Simulation summary

WC run on TlI (space group Fm-3m), -0.5% biaxial strain in the (001) plane finished: atomic volume = 39.8 A^3/atom [experiment: unstrained TlI (Pm-3m): volume = 36.99 Å³/atom (diffraction)]
CHGNet 0.3.0 (machine-learned potential) run on chalcopyrite magnesium silicon nitride, -3.6% biaxial strain in the (001) plane finished: atomic volume = 10.5 A^3/atom
SevenNet-l3i5 (machine-learned potential) run on ordered KTa₀.₅Nb₀.₅O₃ (space group Amm2) finished: atomic volume = 13.4 A^3/atom
r2SCAN run on Nb₂HfSr₃O₉ (space group P4/mmm) finished: atomic volume = 13.4 A^3/atom
PBE+U run on NaGdTe2 (space group Fd-3m) finished: atomic volume = 32.5 A^3/atom
PBE run on Co₁₁Nb₆B₅ (space group C2/m) finished: atomic volume = 11.6 A^3/atom
LDA run on NiZnO4 (space group Amm2) finished: atomic volume = 8.9 A^3/atom
SevenNet-0 (machine-learned potential) run on HgAu₅SbO₆ (space group P3̄1c) finished: atomic volume = 15.4 A^3/atom
PBEsol run on Ni₄GdMg (space group F4̄3m) finished: atomic volume = 13.8 A^3/atom
PBE+D3(BJ) run on antimony telluride (Sb₂Te₃) (space group R3̄m) finished: atomic volume = 31.2 A^3/atom [experiment: volume = 31.24 Å³/atom (diffraction)]
r2SCAN+D3(BJ) run on ordered Cd₀.₅Hg₀.₅Se₀.₅Te₀.₅ (space group Pmm2) finished: atomic volume = 31.7 A^3/atom
LDA run on tantalum pentoxide (Ta₂O₅) (space group Cmmm) finished: atomic volume = 13.4 A^3/atom [experiment: Ta2O5 (Pmmm): volume = 12.73 Å³/atom (diffraction)]
PET-MAD-S 1.6 (machine-learned potential) run on ordered SrZr₀.₅Ti₀.₅O₃ (space group P4/mmm), at 2 GPa finished: atomic volume = 13.0 A^3/atom
LDA run on MoZrN₂ (space group P6̄m2), +1% biaxial strain in the (0001) plane finished: atomic volume = 10.9 A^3/atom
PBEsol run on ordered In₀.₂₅Ga₀.₇₅Sb (space group P3m1) finished: atomic volume = 30.0 A^3/atom
PET-OMat-S (machine-learned potential) run on trititanium pentoxide (Ti₃O₅) (space group C2/m), -0.5% biaxial strain in the (100) plane finished: atomic volume = 11.0 A^3/atom [experiment: unstrained Ti3O5 (C2/m): volume = 10.93 Å³/atom (diffraction)]